First-principles data

## PKU-5 (Al4B6O15)
HSE06 hybrid DFT results
average volume per atom: 9.8 Å3/atom

## ZnAlPSe (Pmm2)
r2SCAN meta-GGA results
average volume per atom: 21.5 Å3/atom

## RbNaMg3O4 (Cm)
r2SCAN meta-GGA results
average volume per atom: 13.8 Å3/atom

## YRe2SiC (Pnma)
r2SCAN meta-GGA results
average volume per atom: 15.6 Å3/atom

## Ti2MoB6 (P6/mmm)
r2SCAN meta-GGA results
average volume per atom: 8.6 Å3/atom

## CePd2Ga3 (P6/mmm)
r2SCAN meta-GGA results
average volume per atom: 17.9 Å3/atom
measured: volume 17.88 Å³/atom (diffraction)

## ilmenite-type calcium stannate
r2SCANh results
average volume per atom: 13.3 Å3/atom
measured: volume 13.29 Å³/atom (diffraction)

## Mg2Tl (P-62m)
r2SCAN meta-GGA results
average volume per atom: 22.9 Å3/atom

## HoFeC2 (Amm2)
DFT (PBEsol) results
average volume per atom: 11.6 Å3/atom

## BaGa2H2 (P-3m1)
r2SCAN meta-GGA results
average volume per atom: 17.5 Å3/atom
measured: volume 17.40 Å³/atom (diffraction)

## Li2Sr2Ge5O13 (P-1)
r2SCAN meta-GGA results
average volume per atom: 14.1 Å3/atom

## NiVO4 (C2/c)
r2SCAN+U results
average volume per atom: 11.2 Å3/atom

## Ba2BiNbO6 (R-3)
HSE06+D3 results
average volume per atom: 15.2 Å3/atom

## cadmium diarsenide (CdAs2) (I4122)
r2SCAN+rVV10 results
average volume per atom: 24.9 Å3/atom

## Hf2ZrN4 (Pnma)
r2SCAN meta-GGA results
average volume per atom: 11.6 Å3/atom

## Fe2Co2Al7 (C2/m)
r2SCAN meta-GGA results
average volume per atom: 13.2 Å3/atom